DFT results

At the PBE level, CuNiSb2 (P-3m1) shows a crystal density of 8.079 g/cm^3, a mean distance to the closest neighbouring atom of 2.608 Å, a lattice parameter a of 4.106 Å, a lattice constant c of 5.149 Å and a mean Cu-site bond distance (CN = 8) of 2.712 Å. In experiments on it, a = 4.057, c = 5.134 Å (300 K, synchrotron powder XRD). At the LDA level, Al2PSb (P3m1) (-1.5% uniaxial strain along [11-20]) (remark: doubtful: the gap is so narrow that the bands may be inverted) shows a harmonic average of the effective mass of holes over crystal directions of 0.270 mₑ. According to GFN1-xTB (tight binding), O8SiTi3 (C2/m) has an atomic volume of 9 Å³ per atom. At the SevenNet-l3i5 (machine-learned potential) level, ordered Zn0.5Cd0.5SnO3 (Cm) (uniaxial strain ε = -0.75% along [001]) shows an atomic volume of 14 Å³ per atom. According to SCAN, Os4HgPb (P-6m2) has a net spin moment of 0.4 Bohr magnetons per atom. At the LDA level, Ge6S3SeTe2 (C2/m) shows an atomic volume of 21 Å³ per atom. According to PBE+D3, CLi (Immm) ((001) in-plane biaxial strain of +4.5%) has a lowest zone-center optical phonon frequency (negative if imaginary) of 263.2 cm-1. At the optB86b-vdW level, ClPW (P-6m2) (at 1 gigapascals) shows a density of states N(E) averaged over approximately EF ± 0.2 eV of 0.635 states/eV per atom.